Simulation summary

Within PBEsol, orthorhombic ZrHf$_{2}$N(100) (#52) (11.1 Å film) is found to have an electronic DOS in a window of about ±0.2 eV centered on the Fermi energy of 0.951 states/eV per atom.
Within HSE06, orthorhombic Zn$_{4}$HgS$_{4}$Se(100) (#44) (7.8 Å film) is found to have an IP of 6.26 eV.
tetragonal SnNb$_{2}$(001) (#139) (4.5 Å film) was studied in PBEsol, where its electronic DOS in a window of about ±0.2 eV centered on the Fermi energy equals 1.254 states/eV per atom.
Within PBEsol, monoclinic Al$_{2}$InP$_{3}$(010) (#9) (5.9 Å film) is found to have a conduction band minimum below the vacuum level of 4.88 eV.
A neutral Al-on-Co antisite (14-fold site) in FeCoAl (P3m1) (36-atom cell) was studied in r2SCAN, where its electronic DOS in a window of about ±0.4 eV centered on the Fermi energy equals 0.597 states/eV per atom, its spin polarisation near the Fermi level equals -36.58 %, its M$_{tot}$ per cell equals 38.32 Bohr magnetons and its largest single-site spin moment (m$_{max}$) equals 2.848 Bohr magnetons.
Ag substituting for Ni in L10 NiPt (P4/mmm) (6.25% Ag) was studied in LDA, where its electronic DOS in a window of about ±0.4 eV centered on the Fermi energy equals 1.642 states/eV per atom, its spin polarisation near the Fermi level equals -25.61 %, its M$_{tot}$ per cell equals 13.44 Bohr magnetons and its largest single-site spin moment (m$_{max}$) equals 0.657 Bohr magnetons.
Neutral $\mathrm{Vac_{Si}}$ in orthorhombic Ni$_{5}$Si$_{2}$ (#66) (28-atom cell, Si-rich) was studied in LDA (remark: doubtful: it includes the strain energy of another functional's geometry), where its defect formation energy equals 3.64 eV.
Within PBEsol+DMFT, trigonal CoFe$_{5}$(11-20) (#164) (4.0 Å film) is found to have a maximum long-time d-shell magnetic moment in the paramagnetic phase of 2.289 Bohr magnetons and an instantaneous d-shell moment (maximum over sites) of 2.617 Bohr magnetons.
Within LDA, cubic double perovskite TaScBa$_{2}$O$_{6}$ is found to have a theoretical band-gap energy of 3.06 eV. When it is measured, the band gap is 4.66 eV (powder, diffuse reflectance).
Fe substituting for Zn (site 1 of 2) in MgCd3Zn2O6 (Pm) (1 in 4) was studied in WC (remark: doubtful: it includes the strain energy of another functional's geometry), where its energy of substitution equals 0.80 eV.
$\mathrm{Sb_{Ge}}$ (site 1 of 2) in tetragonal ordered Y$_{4}$Ge$_{2.5}$Sn$_{0.5}$ (#82) (1 in 10) was studied in PBEsol, where its energy of substitution equals -0.33 eV.
The (110) surface of HfNbMnCo (F-43m) (6.5 Å film) was studied in SevenNet-0 (machine-learned potential), where its surface energy γ equals 2.09 J/m².
orthorhombic NpSi(001) (#63) (10.2 Å film) was studied in r2SCAN, where its surface energy γ equals 1.44 J/m².
orthorhombic Ag$_{2}$GeSTe$_{2}$(010) (#36) (10.9 Å film) was studied in PBEsol, where its theoretical min. direct gap equals 0.213 eV.
Within r2SCAN, neutral $\mathrm{Sc_{Te}}$ in tetragonal Sc$_{2}$Te (#139) (30-atom cell, Sc-rich) is found to have a defect formation energy of 1.67 eV.
Within PBEsol, $\mathrm{Mn_{Co}}$ in tetragonal CoY$_{2}$MgC (#123) (1 in 6) is found to have an electronic DOS in a window of about ±0.4 eV centered on the Fermi energy of 0.567 states/eV per atom.
cubic Ba$_{2}$As(110) (#225) (8.2 Å film) was studied in r2SCAN, where its surface energy γ equals 0.51 J/m².
tetragonal Co$_{3}$Ta(100) (#139) (3.6 Å film) was studied in SevenNet-0 (machine-learned potential), where its surface energy γ equals 2.40 J/m².
The (10-10) surface of VNi3 (P63/mmc) (8.5 Å film) was studied in r2SCAN, where its electronic DOS in a window of about ±0.2 eV centered on the Fermi energy equals 0.683 states/eV per atom.
trigonal SnIr (#164) was studied in HISS, where its electronic DOS in a window of about ±0.4 eV centered on the Fermi energy equals 0.291 states/eV per atom.
tetragonal W$_{2}$Ca$_{3}$N$_{6}$(101) (#139) (3.8 Å film) was studied in HSE06, where its IP equals 5.18 eV.
Within HISS, trigonal RhIr$_{2}$(0001) (#164) (13.2 Å film) (remark: doubtful) is found to have an E$_{vac}$ − E$_{F}$ of 5.54 eV.
Within HSE12s, $\mathrm{Mg_{Zn}}$ in rhombohedral InZn$_{2}$AgSc$_{4}$ (#166) (1 in 8) is found to have an electronic DOS in a window of about ±0.4 eV centered on the Fermi energy of 0.555 states/eV per atom.
Within PBEsol, $\mathrm{Sc_{Ca}}$ (next to 12 Al, 3 Ba and 1 Ca) in trigonal ordered Ba$_{0.25}$Ca$_{0.75}$Al$_{2}$ (#156) (1 in 9) is found to have a lattice parameter along the a axis of 5.706 angstrom, a c of 9.206 angstrom, a ⟨d⟩ from the doped site to its 16 NNs of 3.349 angstrom and a change in cell volume per atom of -1.337 %.